Computed values

Calculations on InGaSeTe (Cm) with PET-OMat-S+D3(BJ) (machine-learned potential) yield a V/N of 30.3 Å³ per atom.

Calculations on the (001) surface of Pd (Fm-3m) (5.9 Å film) with PBE yield a γ_surf of 1.52 J m⁻². As measured, Pd (fcc, Fm-3m) has a mean surface energy of 2.1 J/m².

With r2SCAN, we obtain for IrPd2NiGe2 (P-4m2) an average DOS within approximately ±0.2 eV of the Fermi level of 0.335 states/eV per atom.

With MACE-MPA-0 (machine-learned potential), we obtain for LaSi2TaO8 (I-4m2) a V/N of 12.1 Å³ per atom.

With PBEsol, we obtain for Ta2AsP (P-6m2) a lattice parameter a of 3.324 Å and a unit cell dimension c of 6.780 Å.

With PBEsol, we obtain for O substituting for N in CrMo3C2N2 (P-3m1) (1 in 8) (remark: doubtful) an average DOS within approximately ±0.4 eV of the Fermi level of 0.366 states/eV per atom.

Calculations on a neutral silicon vacancy defect in Mg2SnSiN4 (I-4) (40-atom cell, from the pure elements) with MACE-MPA-0 (machine-learned potential) yield a formation enthalpy of 11.26 eV.

Calculations on the (110) surface of Heusler TiFe2Sn (Fm-3m) (8.4 Å film) with r2SCAN (remark: doubtful) yield a vacuum work function of 4.38 eV.

With PBEsol, we obtain for oxygen incorporated on the nitrogen sublattice (site 3 of 3) in Hf3Zr2N5 (C2/m) (20% O) an average DOS within approximately ±0.4 eV of the Fermi level of 0.329 states/eV per atom.

Calculations on rocksalt indium(III) nitride with PBE+D3 yield a V/N of 13.0 Å³ per atom. Experimentally, InN (P63mc) has a volume of 15.39 Å³/atom (diffraction).

Calculations on Be2ZnF6 (C222) with GLLB-SC yield an electron band mass of 1.01 m_0.

Calculations on hexagonal tungsten silicide (P6_422) with r2SCAN (remark: doubtful: it includes the strain energy of another functional's geometry) yield a ΔE_f of -0.23 eV/atom. As measured, WSi2 (MoSi2-type, C11b, I4/mmm) has a formation enthalpy of -92 kJ/mol, or -0.318 eV/atom (298 K).

With MACE-MPA-0 (machine-learned potential), we obtain for the (11-20) surface plane of Mg3ZnO4 (R-3m) (4.5 Å film) a γ_surf of 1.94 J m⁻².

With r2SCAN, we obtain for HfZrS2Se2 (Cm) a harmonic average of the effective mass of holes over crystal directions of 0.336 m_0.

Calculations on Nb6AlGa (Pm-3) with r2SCAN yield an average DOS within approximately ±0.4 eV of the Fermi level of 1.179 states/eV per atom.

With PBEsol, we obtain for selenium incorporated on the phosphorus sublattice in NbAsP (C2/m) (1 in 12) an average DOS within approximately ±0.4 eV of the Fermi level of 0.186 states/eV per atom.

Calculations on defect stannite zinc gallium sulfide with PET-MAD-S 1.6 (machine-learned potential) yield a V/N of 20.8 Å³ per atom.

Calculations on the (11-20) surface of Y2Ni2BiSb (R3m) (6.7 Å film) with PBEsol yield an average nearest-neighbour interatomic distance of 2.642 Å, a slab thickness between the outermost nuclei of 4.929 Å and a minimum distance between any two atoms of 2.562 Å.

With LDA, we obtain for FeTi2P2Cl2 (P1) (remark: doubtful: a missing or small moment may come from starting with too little spin, or none) an average DOS within approximately ±0.4 eV of the Fermi level of 0.744 states/eV per atom.

Calculations on AlSb (Cmcm) with PBEsol yield a V/N of 22.9 Å³ per atom. As measured, AlSb (F-43m) has a volume of 28.86 Å³/atom (diffraction).

With HSE06@PBE, we obtain for CdZn3S4 (P3m1) a computed widest DOS gap near the Fermi level E_F of 2.510 eV and a computed energy gap between occupied and unoccupied states of 2.510 eV. When Cd0.25Zn0.75S (alloy, P63mc) is measured, the band gap is 3.2 eV (film, optical absorption).

Calculations on manganese incorporated on the silicon sublattice in Ge2SiC (R3m) (1 in 7) with LDA (remark: doubtful) yield a largest local spin magnetic moment μ_spin of 1.929 μB.

With PBE, we obtain for gallium incorporated on the manganese sublattice in manganese monosulfide (MnS) (R-3m) (1 in 14) a net spin magnetisation per cell of 4.001 μB and a largest local spin magnetic moment μ_spin of 4.147 μB.

Calculations on the (11-20) surface plane of RuRh (P-6m2) (4.0 Å film) with PBEsol yield an average nearest-neighbour interatomic distance of 2.464 Å, a slab thickness between the outermost nuclei of 2.507 Å and a minimum distance between any two atoms of 2.385 Å.

With PBEsol, we obtain for SiGe3N4O2 (P1) an average distance from Ge to its 4 nearest neighbors of 1.816 Å.

Calculations on RhCu3 (Cmmm) with PBEsol yield a computed band gap E_g of 0.00 eV.

Calculations on a neutral germanium self-interstitial in GeSi7 (R3) (32-atom cell) with GFN1-xTB (tight binding) yield an average DOS within approximately ±0.4 eV of the Fermi level of 0.298 states/eV per atom.

With r2SCAN, we obtain for the (100) surface plane of TiNiGe2 (Pmn2_1) (3.9 Å film) a γ_surf of 1.10 J m⁻².

With rev-vdW-DF2, we obtain for a two-dimensional (2D) nanosheet of Sn4SSe2Te (Pm) (2 layers) (remark: doubtful) an electron affinity of 4.14 eV.

With PET-OMAD-S+D3(BJ) (machine-learned potential), we obtain for the (0001) surface plane of yttrium(III) oxide (Y2O3) (R-3c) (10.0 Å film) a γ_surf of 1.87 J m⁻². In experiments on Y2O3 (cubic, Ia-3), the mean surface energy is 1.66 J/m² (surface enthalpy).

Calculations on CdHgSTe (R3m) with PBEsol yield a V/N of 29.5 Å³ per atom.

Calculations on ZrWO4 (Pc) with r2SCAN yield a ΔE_f of -2.70 eV/atom.